Ru2Co2NiAl5 in Amm2, (010) surface, 8.1 Å film; HSE06; calculated band-gap energy 0.00 eV
1T-niobium ditelluride in P$\bar{3}$m1; rVV10; mean atomic volume 28.0 Å^3/atom; vs measured: NbTe2 (C2/m): volume 26.20 Å³/atom (diffraction)
Ir$_{4}$Ru in I4/m; r²SCAN; mean atomic volume 14.1 Å^3/atom
Fe$_{3}$Ge in Fm$\bar{3}$m, substitutional gallium on the iron site (next to 8 Fe), 1 out of 24; r²SCAN; a 5.776 Å; avg. dopant–NN distance (8 neighbors) 2.449 Å; change in cell volume per atom 1.216 %
Y3ScIr4 in P4/mmm, neutral Sc vacancy, 32-atom cell, from the pure elements; HSE06 (remark: doubtful: it includes the strain energy of another functional's geometry); defect formation enthalpy ΔH$_{f}$ 5.31 eV
Ga$_{6}$ScLa in P4/mmm, substitutional germanium on the gallium site (next to 8 Ga, 2 La and 2 Sc), 1 out of 24; r²SCAN+rVV10; mean density of states in a window of roughly ±0.4 eV centred on E$_{F}$ 0.406 states/eV per atom
AlPd$_{2}$Sc$_{4}$ in R$\bar{3}$m, neutral aluminum interstitial, 28 atoms per supercell; HSE06; mean density of states in a window of roughly ±0.4 eV centred on E$_{F}$ 0.479 states/eV per atom
RuRhAl2 in Fm-3m, (110) surface, 8.4 Å film; HSEsol; work function φ 4.79 eV
FeCsI$_{3}$ in C2/m; GGA-PBEsol; average I nearest-neighbor distance 2.593 Å
Sr2ZnAl3 in Cm; HSE06 (remark: doubtful: it includes the strain energy of another functional's geometry); ΔE$_{f}$ -0.27 eV atom⁻¹
Al$_{3}$Ga$_{3}$N$_{4}$P$_{2}$ in P3m1, neutral gallium on the phosphorus site (site 1 of 2), 36 atoms per supercell; r²SCAN; mean density of states in a window of roughly ±0.4 eV centred on E$_{F}$ 0.078 states/eV per atom
CuMoTi in P4/nmm, neutral molybdenum on the copper site, 24 atoms per supercell; r²SCAN; average outward displacement of the defect's nearest neighbors 0.032 Å; maximum change in position of a host atom 0.126 Å
Ni$_{12}$Co$_{5}$Fe in Cmmm; r²SCAN+rVV10 (remark: doubtful: it includes the strain energy of another functional's geometry); ΔE$_{f}$ -0.03 eV atom⁻¹
SnRuCa in P4/nmm, (100)-oriented surface, 11.3 Å slab; r²SCAN+rVV10 (remark: doubtful: it includes the strain energy of another functional's geometry); surface energy γ 1.38 J/m^2
Pb3Sn2SSe4 in I4/mmm; optPBE-vdW (remark: doubtful: it includes the strain energy of another functional's geometry); ΔE$_{f}$ -0.56 eV atom⁻¹
silica in P6$_{3}$22, substitutional tellurium on the silicon site, 1 out of 12; SCAN+rVV10 (remark: doubtful: it includes the strain energy of another functional's geometry); substitutional energy 7.69 eV
BiSr$_{2}$F$_{2}$ in I4/mmm, neutral vacant strontium site, supercell size: 25 atoms, reference: pure elements; HSE06 (remark: doubtful: it includes the strain energy of another functional's geometry); defect formation enthalpy ΔH$_{f}$ 3.93 eV
W$_{2}$NiCoP$_{4}$ in P$\bar{3}$m1; HISS; mean density of states in a window of roughly ±0.4 eV centred on E$_{F}$ 0.214 states/eV per atom
pseudo-hollandite Cr$_{5}$TlSe$_{8}$, neutral vacant selenium site (site 4 of 4), 28 atoms per supercell; SCAN+rVV10; total magnetization of the cell 32 μB; maximum site-projected spin moment 3.650 μB
AlMo$_{2}$WN$_{4}$ in P3m1, (11$\bar{2}$0)-oriented surface, 7.4 Å slab; MACE-MPA-0 (machine-learned potential); surface energy γ 1.32 J/m^2
Sc3AuGa2 in P4/mmm; PET-OMat-S (machine-learned potential); mean atomic volume 19.3 Å^3/atom
InAuHf in P$\bar{6}$m2, (11$\bar{2}$0)-oriented surface, 9.3 Å slab; MACE-MPA-0 (machine-learned potential); surface energy γ 1.01 J/m^2
Chevrel-phase Mo$_{6}$SrS$_{8}$, substitutional bromine on the sulfur site (3-fold site), 1 out of 16; r²SCAN+SOC; mean density of states in a window of roughly ±0.4 eV centred on E$_{F}$ 0.442 states/eV per atom
SrSiV$_{2}$O$_{8}$ in P$\bar{3}$; HSE06; calculated max. energy gap near E$_{F}$ 4.507 eV; calculated occupied-unoccupied gap 4.507 eV
MoSiC$_{2}$ in P$\bar{4}$m2, neutral vacant molybdenum site, supercell size: 32 atoms, reference: pure elements; PET-OMAD-S (machine-learned potential); defect formation enthalpy ΔH$_{f}$ 1.91 eV
δ-titanium hydride, (111)-oriented surface, 15.2 Å slab; r²SCAN; work function φ 4.07 eV
MgNbOsGa in F-43m; HSE06; calculated lowest direct bandgap 1.404 eV
Co$_{2}$FeW in P4/mmm; r²SCAN; a 3.530 Å; lattice constant c 3.622 Å
LiPoO$_{2}$Br in P2$_{1}$/m; r²SCAN; a 6.346 Å; lattice constant b 4.102 Å; lattice constant c 7.191 Å; D$_{calc}$ 5.816 g/cm³; mean distance to the closest neighbouring atom 2.133 Å; angle β between the conventional lattice vectors a and c 90.60 deg
Au$_{2}$NiSb$_{6}$ in P$\bar{3}$1m; PET-OMat-S (machine-learned potential); ΔE$_{f}$ -0.06 eV atom⁻¹
AlMo$_{4}$Nb$_{5}$ in P4/mmm, (101)-oriented surface, 9.5 Å slab; MS-B86bl; mean density of states in a window of roughly ±0.2 eV centred on E$_{F}$ 0.959 states/eV per atom
Rb2MnI6 in Fm-3m; HSE06; calculated max. energy gap near E$_{F}$ 2.433 eV; maximum site-projected spin moment 4.210 μB